Computed values

crystal; symmetry; case; method; remark; top zone-centre optical mode [cm^-1]; lab value
Cd₄S₂Se₃Zn; R3m; biaxial ε_∥ = -2%, (0001) plane; Stillinger-Weber (force field); without LO-TO splitting; 422; -
C₂Sc₃Se₂Y; P3m1; -; PBEsol; without LO-TO splitting; 554; -
Bi₂NaRbS₄; C2; -; PBEsol; without LO-TO splitting; 263; -
silver indium selenide; P3m1; -; PBEsol; without LO-TO splitting; 216; AgInSe2 (I-42d): highest zone-centre phonon = 219 cm⁻¹ (single crystal, polarised far-infrared reflectivity at room temperature)
F₃NO₄Sn₃; R3; -; PBEsol; without LO-TO splitting; 1327; -
BiI₆In₂Rb; R3; -; HSE06; without LO-TO splitting; 108; -
CuHfSn; P6₃mc; [11̄00] axis strained uniaxially by +2%; MACE-MPA-0 (machine-learned potential); without LO-TO splitting; 204; -
AlAs₄Ga₂In; Amm2; [100] axis strained uniaxially by -1%; r²SCAN; without LO-TO splitting; 355; -
GePb₄Sn₃; Cmm2; +3.6% uniaxial deformation along [001], cell otherwise fixed; r²SCAN; without LO-TO splitting; 179; -
wurtzite-derived N₃PZn₂; -; biaxial ε_∥ = -2%, (010) plane; r²SCAN; without LO-TO splitting; 1016; -
Al7P2N3Sb2; R3m; -; PET-MAD-S 1.6 (machine-learned potential); without LO-TO splitting; 784; -
Mg2NbN3; C2/c; -; PBEsol; without LO-TO splitting; 780; -